rhombohedral BiI3 (space group R-3), sheet, 1 layer by HSE06@PBE -> calculated lowest direct band-gap energy E_dir 3.483 eV; vs experiment: bulk BiI3 (R-3): smallest direct gap 1.96 eV (single crystal, spectroscopic ellipsometry)
rutile GeO2 (space group P42/mnm), (100) surface, 6.6 Å film by HSE06@PBE -> calculated lowest direct band-gap energy E_dir 4.146 eV; vs experiment: bulk GeO2 (rutile, P42/mnm): optical gap 5.35 eV (direct-allowed transition)
rhombohedral YRbS₂(112̄0) (space group R3̄m, no. 166), 4.1 Å thick layer by HSE06@PBE -> calculated lowest direct band-gap energy E_dir 4.021 eV
monoclinic Bi₂Br₃I₃ (space group Cm, no. 8), 2D sheet, 1-layer-thick film by r2SCAN+rVV10 -> calculated lowest direct band-gap energy E_dir 3.090 eV
cubic silver(I) oxide(111), 5.6 Å thick layer by PBE+D3(BJ) -> calculated lowest direct band-gap energy E_dir 0.717 eV; vs experiment: Ag2O (Pn-3m): band gap 1.46 eV (p-type)
trigonal GaBN₂(112̄0) (space group P3m1, no. 156), 5.7 Å thick layer by HSE06@PBE -> calculated lowest direct band-gap energy E_dir 3.118 eV
greenockite (cadmium sulphide), (112̄0) slab, 12.4 Å thick layer by HSE06@PBE -> calculated lowest direct band-gap energy E_dir 2.580 eV; vs experiment: bulk CdS (greenockite, P63mc): band gap 2.4 eV
Ga2AlAs2Sb (space group I-4m2) by PBE+D3(BJ) (remark: doubtful: the gap is so narrow that the bands may be crossed or inverted) -> calculated lowest direct band-gap energy E_dir 0.134 eV
orthorhombic Ga₅As₄Sb(100) (space group Imm2, no. 44), 4.1 Å thick layer by PBE0@PBE -> calculated lowest direct band-gap energy E_dir 2.741 eV
triclinic In₃AlSe₄ (space group P1, no. 1), 2D sheet, 2-layer slab by PBE0@PBE -> calculated lowest direct band-gap energy E_dir 3.074 eV
rhombohedral ZnBe₃S₂Te₂(112̄0) (space group R3m, no. 160), 9.6 Å thick layer by DFT-HSE06 -> calculated lowest direct band-gap energy E_dir 3.114 eV
rhombohedral ZnMgSe₂(112̄0) (space group R3m, no. 160), 8.3 Å thick layer by HSE06@PBE -> calculated lowest direct band-gap energy E_dir 3.131 eV